DFT results

We ran r²SCAN+rVV10 on a sheet of NbMoS4 (space group Cm) (1 layer) and found that its density of states within about 0.2 eV of the Fermi level is 0.473 states/eV per atom. Experiment gives AlNi (Pm-3m) a volume of 11.96 Å³/atom (diffraction). We ran EAM (force field) on AlNi (space group R-3m) and found that its volume is 12.2 Å³ per atom. When indium replacing aluminum (site 2 of 3) in Al3Zr (space group C2/m) (1 of 24 replaced) is calculated with DFT-r2SCAN, the density of states within about 0.4 eV of the Fermi level is 0.243 states/eV per atom. When CuAuY2Sb4 (space group P-4m2) is calculated with PW91, the density of states within about 0.4 eV of the Fermi level is 0.270 states/eV per atom. When undoped InLiO2 (tetragonal, I41/amd) is measured, the band gap is 4.0 eV (powder, UV-vis diffuse reflectance). When manganese replacing lithium in α-LiFeO2-type InLiO2 (1 of 8 replaced) is calculated with HSE03 (remark: doubtful: the moment doesn't fit the electron count, so bands are partly filled on this k-mesh), the calculated widest gap near the Fermi level is 1.181 eV, the calculated gap between filled and empty levels is 0.000 eV, the net spin moment of the cell is 4.75 μB and the largest spin moment on one atom is 4.563 μB. We ran PBE+D3(BJ) on vanadium replacing niobium in MoNbSe2Te2 (space group P-6m2) (with 11.1% vanadium) and found that its lattice constant a is 3.480 Å, its lattice constant c is 12.67 Å, its mean distance from the doped site to its 6 nearest neighbours is 2.529 Å and its change in volume per atom is -0.348 %. We ran DFT-r2SCAN on GaAuLi2 (1 1 0) (space group F-43m) (10.9 Å thick film) and found that its surface energy is 0.90 J/m². When CdTe (P63mc) is measured, the band gap is 1.47 eV (film, UV-Vis absorption). We ran HSE06@PBE on wurtzite CdTe (10-10) (4.0 Å thick film) and found that its calculated smallest direct gap is 2.479 eV. When ordered chalcopyrite SnZnP2 is calculated with DFT (LDA), the volume is 22.0 Å³ per atom. In the lab, GaAsO4 (P3121) shows a density of 4.2 g/cm³ (hexagonal, calculated from X-ray cell) and a = 5 Å (low quartz type). We ran DFT-r2SCAN on α-quartz-type GaAsO4 (space group P3121) and found that its density is 4.199 g/cm³, its lattice constant a is 4.999 Å and its lattice constant c is 11.44 Å. When a neutral yttrium-site vacancy in Al3YO6 (space group R3) (40-atom cell, chemical potentials of the pure elements) is calculated with revTPSS (remark: doubtful: it includes the strain energy of another functional's geometry), the formation energy is 12.33 eV. We ran DFT-PBEsol on HgCd3STe3 (space group R3m) and found that its shear modulus (Hill average) is 14.14 GPa, its Young's modulus (Hill average) is 38.29 GPa, its elastic constant C11 is 69.20 GPa, its elastic constant C12 is 37.18 GPa, its elastic constant C13 is 29.52 GPa and its elastic constant C33 is 63.56 GPa. As measured, GaSe (phase not stated) has an electron affinity of 3.35 eV. When a sheet of δ-GaSe (space group P63mc) (3 layers) is calculated with vdW-DF2, the electron affinity is 4.27 eV. As measured, undoped LiF (Fm-3m) has a band gap of 14.0 eV (approximate value). When a neutral fluorine-site vacancy in griceite (LiF) (calculated in a cell of 54 atoms) is calculated with HSE06@PBE, the calculated widest gap near the Fermi level is 7.059 eV, the calculated gap between filled and empty levels is 2.391 eV, the net spin moment of the cell is 1 μB and the largest spin moment on one atom is 0.027 μB. When Ta substituting for W (next to 4 Se, 2 Te and 2 W) in W3MoSe4Te4 (space group Pm) (1 in 6) is calculated with rVV10, the calculated gap between filled and empty levels is 0.000 eV. We ran DFT-r2SCAN on a slab cut parallel to the (11-20) plane of Si3C (≈8-Å-thick layer) and found that its work function is 4.77 eV. In the lab, TaS2 (P-3m1) shows a work function of 5.2 eV. When a nanosheet of 1T-TaS2 (thickness of 3 layers) is calculated with DFT-PBE, the work function is 5.13 eV. When PbTaSi2C2Ge2 (space group P2) is calculated with DFT-PBE (remark: doubtful: the cell and its end members may not have kept one structure), the energy of mixing from PbSi3C2Ge2 and PbTa3C2Ge2 in the Cmm2 structure is 26.06 meV/atom. We ran r²SCAN+D3(BJ)-ATM on a neutral Ga vacancy (4-fold site) in YPtGa3 (space group I-4m2) (25-atom cell, from the pure elements) (remark: doubtful: it includes the strain energy of another functional's geometry) and found that its formation energy is 0.74 eV. We ran r²SCAN+rVV10 on a nanosheet of GaTlSeTe (space group P3m1) (thickness of 2 layers) and found that its calculated band gap is 0.96 eV. We ran DFT-PBE on Pt substituting for Au in AuIn2 (space group Fm-3m) (1 in 8) and found that its lattice constant a is 6.660 Å, its mean distance from the doped site to its 8 nearest neighbours is 2.819 Å and its change in volume per atom is -1.065 %. We ran DFT-PBE on the (100) surface of Ga4AlP5 (space group Imm2) (3.9 Å film) and found that its ionization potential is 5.68 eV. We ran DFT-HSE06 on TiSi3C4 (11-20) (space group P3m1) (4.7 Å thick film) and found that its calculated band gap is 0.49 eV. When a neutral Ti vacancy in Ti2CS (space group P63/mmc) (32-atom cell, from the pure elements) is calculated with DFT-PBEsol, the formation energy is 5.11 eV.